Simulation summary

Within r2SCAN+rVV10, tetragonal PaPo₂ in P4/nmm is found to have a formation enthalpy of -0.52 eV per atom.
tetragonal LiCuSe in P4/nmm was studied in HSE, where its formation enthalpy equals -0.83 eV per atom.
tetragonal Mo₂CrB₂ in P4/mbm was studied in r²SCAN, where its formation enthalpy equals -0.43 eV per atom.
Within GGA-PBE, orthorhombic Zn₂TiO₄ in Imma is found to have a formation enthalpy of -2.08 eV per atom. When Zn2TiO4 (alloy, Fd-3m) is measured, the formation enthalpy is -2.446 eV/atom (298.15 K, critical compilation of thermochemical measurements).